Calculated properties

compound, symmetry, system, functional, result, experiment
Hg1 Te1, P3₂21, -, DFT (PBEsol), cell volume per atom 29.8 Å³/atom, Hg1 Te1 (F-43m): volume 33.70 Å³/atom (diffraction)
Co2 Fe5 Ni2 Pt1, P4/mmm, under 6 GPa, r2SCAN meta-GGA, magnetic moment 2.06 μB per atom, -